Calculated properties

DFT-PBEsol run on Ga2 N5 Sc2 Y1 in R-3m, no. 166 finished: density = 5.823 g/cc, mean nearest-neighbour (NN) spacing = 2.209 angstrom, a-axis length = 3.186 angstrom, lattice parameter c = 37.78 angstrom, avg. NN distance at the Ga site (6 neighbors) = 2.179 angstrom
PET-OMat-S (machine-learned potential) run on Al2V3Mo3 in Pmm2 finished: formation enthalpy = -0.1 eV/atom
DFT (LDA) run on Cu1 La1 O4 Sr1 in I4mm, no. 107 finished: volume per atom = 12 Å3/atom
DFT-PBE run on Mn1 N1 in P6_3mc, no. 186 finished: volume per atom = 10 Å3/atom
GW (G0W0 from PBE) run on Al1 Ga3 N4 in P3m1, no. 156, +1% biaxial (10-10) strain at constant perpendicular cell length finished: calculated E_g (direct) = 3.379 eV; vs experiment: Al1 Ga3 N4 (alloy, P63mc): band gap 3.95 eV (film, 106 nm, 300 K, spectroscopic ellipsometry)
DFT-r2SCAN run on Sr2HfTiO6 in Pmm2 finished: volume per atom = 13 Å3/atom
DFT (LDA) run on Re1 S2 Se2 Ti1 in P-6m2, no. 187 finished: calculated band gap E_g = 0.0 eV
DFT (LDA) run on Si2 Ta1 Ti1 in P-6m2, no. 187, -2.4% biaxial strain parallel to (010) finished: average DOS within approximately ±0.2 eV of the Fermi level = 0.517 states/eV per atom, average band velocity magnitude at E_F = 5.431 10⁵ m/s
MACE-MPA-0+D3(BJ) (machine-learned potential) run on Li2 O3 Te1 in Cmm2, no. 35 finished: formation enthalpy = -1.7 eV/atom
DFT-r2SCAN run on Ge3 Si1 in C2/m, no. 12 finished: lowest optical-branch frequency at the BZ center (negative for an imaginary mode) = 68.91 cm⁻¹
rev-vdW-DF2 run on alpha-MnS in Fm-3m, no. 225, +2.4% biaxial (001) strain at constant perpendicular cell length (remark: not the ground state) finished: calculated band gap E_g = 0.0 eV
DFT-PBE run on B2 Ho1 in P6/mmm, no. 191, -1% biaxial strain parallel to (0001) finished: a-axis length = 3.230 angstrom, lattice parameter c = 3.872 angstrom, density = 8.852 g/cc, mean nearest-neighbour (NN) spacing = 2.139 angstrom, minimum first-shell distance around B = 1.865 angstrom, longest B bond length in the first coordination shell = 1.865 angstrom; vs experiment: unstrained B2 Ho1 (AlB2 type, P6/mmm): a = 3.273 Å, density 8.8 g/cm³ (calculated from lattice constants)
PBEsol+D3(BJ) run on CsCl-type CsI finished: directionally averaged hole effective mass (harmonic mean) = 0.761 mₑ
HSE06@PBE run on Mg3 S3 Se1 Zn1 in Pmm2, no. 25, -1% biaxial strain parallel to (001) finished: calculated E_g (direct) = 3.635 eV
PBE0@PBE run on Mg3P2 in P-3m1, +1% biaxial strain in the (0001) plane, other dimensions held finished: calculated E_g (direct) = 3.046 eV; vs experiment: unstrained Mg3P2 (Ia-3): band gap 1.6 eV (approximate value)
PBE+D3(BJ) run on Ga1 In1 S2 in P-6m2, no. 187, -0.75% strain applied along the [1-100] axis finished: a-axis length = 3.714 angstrom, lattice parameter c = 15.86 angstrom, density = 4.340 g/cc, mean nearest-neighbour (NN) spacing = 2.440 angstrom, minimum first-shell distance around S = 2.384 angstrom, longest S bond length in the first coordination shell = 2.498 angstrom
rev-vdW-DF2 run on Mo1 S2 Se2 Sn1 in P2/m, no. 10 finished: formation enthalpy = -0.4 eV/atom
DFT-PBEsol run on Fe1 Li1 O4 P1 in Pnma, no. 62, -1% biaxial strain parallel to (001) (remark: doubtful: the gap is so narrow that the bands may be crossed or inverted) finished: calculated band gap E_g = 0.1 eV
PBEsol+U run on Hf2ZrTiO8 in P-4m2 finished: calculated E_g (direct) = 2.813 eV
PW91 run on In1 Ni2 Sb1 in Immm, no. 71, external pressure of 4 GPa finished: calculated band gap E_g = 0.0 eV
DFT-PBEsol run on Ti8Si7Ge in Fmmm finished: formation enthalpy = -0.6 eV/atom
LAK run on beta-tin Ge in I4_1/amd, no. 141 finished: average DOS within approximately ±0.2 eV of the Fermi level = 0.373 states/eV per atom, average band velocity magnitude at E_F = 14.08 10⁵ m/s
DFT-PBEsol run on Ba1 O6 Pb2 Sr1 in P4/mmm, no. 123 finished: formation enthalpy = -1.7 eV/atom
DFT-PBEsol run on Mo1 Se2, 2D form, uniaxial strain of +1% parallel to the shortest primitive vector, no Poisson relaxation finished: calculated E_g (direct) = 1.533 eV